DFT results

compound & symmetry & case & method & remark & result & experimental value \\
\hline
orthorhombic GaAl5AsP5 & #25 & - & DFT (LDA) & - & volume 20 Å³/atom & - \\
orthorhombic PtNiSi2 & #26 & Co substituting for Ni, 1 in 8 & DFT-PBE & - & substitution energy -0.3 eV & - \\
GaAl2 & - & (001)-oriented film, about 9 Å thick ({111} on the underlying cubic axes), with Cd for the outermost Al & DFT (LDA) & - & density of states within about 0.2 eV of the Fermi level 0.358 states/eV per atom & - \\
rhombohedral B2CSe & #160 & - & DFT (LDA) & doubtful & mean electron effective mass 0.50 m_e & - \\
cubic Cs8N2BrCl & #216 & - & DFT-r2SCAN & - & highest zone-centre vibration of the computed cell 221.7 cm⁻¹ & - \\
trigonal LaAl2Ge2(11-20) slab & #164 & 6.5 Å film & DFT-PBEsol & doubtful: it includes the strain energy of another functional's geometry & surface energy 1.0 J/m2 & - \\
Hf2Zr2S4TeSe3 & - & two-dimensional structure & DFT-PBEsol & - & formation energy -1.4 eV/atom & - \\
monoclinic CoIrCl6 & #5 & two-dimensional structure, 2 layers & rev-vdW-DF2 & - & theoretical band gap 0.9 eV & - \\
CaSnO3 & Pnma & (001) surface, 8.4 Å film & DFT-PBE & - & surface energy 1.1 J/m2 & - \\
tetragonal NaBiSO & #109 & - & DFT-PBE & - & hole mass (harmonic mean over directions) 0.306 m_e & - \\
monoclinic yttrium orthoniobate & #13 & - & DFT-PBE & - & volume 13 Å³/atom & YNbO4 (C2/c): volume = 12.22 Å³/atom (diffraction) \\
β-NaFeO2-type zinc germanium dinitride & - & - & PET-OMAD-S (machine-learned potential) & - & formation energy -0.3 eV/atom & - \\
GeSb2Se2Te2 & R3m & - & DFT (LDA) & - & lowest optical phonon at the zone centre (negative if imaginary) 40.79 cm⁻¹ & - \\
Li2Mg4CoAu & R-3m & (11-20) surface, 11.3 Å film & PET-MAD-S 1.6 (machine-learned potential) & - & surface energy 1.0 J/m2 & - \\
tetragonal CrAu4(110) slab & #87 & 13.8 Å film & DFT-PBE & doubtful: differences from other cells or methods may come from unequal k-meshes, smearings or other settings & largest spin moment on one atom 3.592 μB & - \\
monoclinic Al2InGa3Sb6(010) slab & #8 & 19.7 Å film & DFT (LDA) & - & ionization energy 4.8 eV & - \\
rhombohedral NaLiNb2O6 & #146 & - & DFT-PBE & - & lattice constant a 5.323 Å; lattice constant c 15.10 Å; density 4.191 g/cm³; mean distance to the nearest neighbour 1.972 Å; mean distance from Nb to its 3 nearest neighbours 1.895 Å & - \\
monoclinic Zn5S4Se & #8 & - & DFT-PBE & - & theoretical widest gap near the Fermi level 1.679 eV; theoretical gap between filled and empty levels 1.679 eV & - \\
orthorhombic Ta2AsP(100) slab & #44 & 8.4 Å film & DFT-PBEsol & - & mean distance to the nearest neighbour 2.486 Å; distance between the film's outermost nuclei 7.049 Å; shortest distance between two atoms 2.350 Å & - \\
trigonal ZrCrCN(11-20) slab & #156 & 9.1 Å film & DFT-PBEsol & - & density of states within about 0.2 eV of the Fermi level 0.586 states/eV per atom; spin polarisation near the Fermi level 9.85 %; largest spin moment on one atom 1.216 μB & - \\
beta-beryllia & - & neutral O vacancy, 32-atom cell, Be-rich & DFT-PBEsol & - & formation energy 1.8 eV & - \\
rhombohedral In3AlO6 & #146 & neutral In vacancy (site 2 of 3), 40-atom cell & DFT (LDA) & - & net spin moment of the cell 2.999 μB; largest spin moment on one atom 0.361 μB & - \\
CrB-type calcium monosilicide & - & - & PBE+rVV10L & - & density of states within about 0.2 eV of the Fermi level 0.457 states/eV per atom & - \\
tetragonal MgZnO2 & #115 & Al substituting for Zn, 1 in 8 & DFT-PBE & doubtful & substitution energy -2.5 eV & - \\